Simulation summary

With PET-OMat-S (machine-learned potential), we obtain for orthorhombic LaRe2SiC in Cmcm a cell volume per atom of 17 Å³ per atom. Calculations on a neutral vacant N site (next to 3 Ga and 1 In) in trigonal GaInN2 in P3m1 (36-atom cell) with DFT-r2SCAN yield a theoretical max. energy gap near EF of 1.545 eV and a theoretical E_gap (HOMO-LUMO) of 0.000 eV. In the lab, In0.5Ga0.5N (alloy, wurtzite, P63mc) shows a band gap of 1.75 eV (film, 295 K, optical absorption). Calculations on the (11-20) surface of trigonal InAl2As3 in P3m1 (6.2 Å film) with PET-OMAD-S (machine-learned potential) yield a surface energy σ of 0.7 J/m^2. Calculations on the (010) surface of orthorhombic Sc3In2N5 in Immm (9.1 Å film) with RPBE (remark: doubtful: it includes the strain energy of another functional's geometry) yield a surface energy σ of 0.6 J/m^2. With PET-OMAD-S (machine-learned potential), we obtain for InGa3PSb3 in R3m a formation energy from the elements of -0.1 eV atom⁻¹. With DFT-PBE, we obtain for rhombohedral K4ZnP2 in R-3m a lattice parameter along the a axis of 5.674 Å, a length of lattice vector c of 26.30 Å, a density of 1.927 g/cm^3, an average nearest-neighbour interatomic distance of 2.850 Å and a mean nearest-neighbour distance of P of 2.222 Å. In the lab, it shows a = 5.664 Å (single crystal, single-crystal X-ray diffraction). Calculations on the (100) surface of GeSiO4 in P-421m (4.3 Å film) with DFT (LDA) yield a CBM depth below vacuum of 5.9 eV. Calculations on CuAg3In3Sn in Pmm2 with DFT-PBE yield a density of 8.323 g/cm^3, an average nearest-neighbour interatomic distance of 2.821 Å, a lattice parameter along the a axis of 3.583 Å, a lattice parameter b of 4.480 Å, a length of lattice vector c of 10.57 Å and a mean separation ⟨d⟩ between copper and its 9 closest neighbors of 2.875 Å. With DFT (LDA), we obtain for substitutional P on the N site (site 1 of 2) in monoclinic Ta3CN2 in Cm (1 in 12) (remark: doubtful: it includes the strain energy of another functional's geometry) a substitution energy E_sub of 3.8 eV. Calculations on the (110) surface of zinc-blende CdTe in F-43m (9.2 Å film) with PBEsol+D3 yield an ionisation energy of 5.3 eV. In the lab, it shows an ionisation energy of 5.78 eV ((110) face). With DFT-r2SCAN, we obtain for the (110) surface of orthorhombic LaBi2 in Cmce (9.2 Å film) an electron work function of 3.5 eV. With DFT-r2SCAN, we obtain for CsRbNi2Cl6 in P-6m2 a magnetization M of 0.4 μ_B/atom.